First-principles data

IrSn4 in Ccce by DFT (r2SCAN) -> lattice constant a 6.346 Å, lattice constant b 11.60 Å, lattice constant c 6.300 Å, density 9.554 g/cm³, mean distance to the nearest neighbour 2.758 Å, shortest distance between two atoms 2.758 Å
chalcopyrite CuGaSe2 in I-42d, Re substituting for Cu, 1 in 8 by DFT (r2SCAN) -> lattice constant a 5.653 Å, lattice constant c 11.12 Å, mean distance from the doped site to its 4 nearest neighbours 2.376 Å, change in volume per atom 1.814 %
In6N2P3As in #156 by DFT (r2SCAN) -> lattice constant a 3.985 Å, lattice constant c 19.70 Å
Nb2Ir2GaBi in #43 by DFT (r2SCAN) -> lattice constant a 8.731 Å, lattice constant b 8.732 Å, lattice constant c 12.31 Å
Sn3Ge8Si3 in #8, In at the Ge position (In_Ge) (site 5 of 8), 1 out of 16 by DFT (r2SCAN) -> lattice constant a 13.72 Å, lattice constant b 4.091 Å, lattice constant c 12.47 Å, mean distance from the doped site to its 4 nearest neighbours 2.606 Å, change in volume per atom 1.441 %
KEuSiS4 in #11 by DFT-PBEsol -> lattice constant a 6.583 Å, lattice constant b 6.119 Å, lattice constant c 8.759 Å
UIr3B2 in #191 by DFT-PBEsol -> lattice constant a 5.396 Å, lattice constant c 3.136 Å [lab value: a = 5.369, c = 3.181 Å (diffraction)]
Ta5Nb5W2 in #12, vanadium at the Ta position (next to 6 Nb, 6 Ta and 2 W), 1 out of 15 by DFT (r2SCAN) -> lattice constant a 9.813 Å, lattice constant b 4.611 Å, lattice constant c 9.802 Å, mean distance from the doped site to its 14 nearest neighbours 2.990 Å, change in volume per atom -0.727 %
In2Ga2BAs5 in #8 by DFT (r2SCAN) -> lattice constant a 13.24 Å, lattice constant b 3.982 Å, lattice constant c 9.839 Å
LaV6Sn6 in #191, Sb at the Sn position (Sb_Sn) (site 1 of 3), 1 out of 18 by DFT (r2SCAN) -> lattice constant a 5.543 Å, lattice constant c 9.241 Å, mean distance from the doped site to its 6 nearest neighbours 2.801 Å, change in volume per atom -0.088 %
L12 titanium trialuminide, W at the Ti position (W_Ti), 6.25% W-doped by DFT (r2SCAN) -> lattice constant a 3.953 Å, mean distance from the doped site to its 12 nearest neighbours 2.784 Å, change in volume per atom -0.241 %
Au3Bi5Sb in #157 by DFT-PBEsol -> lattice constant a 6.773 Å, lattice constant c 5.902 Å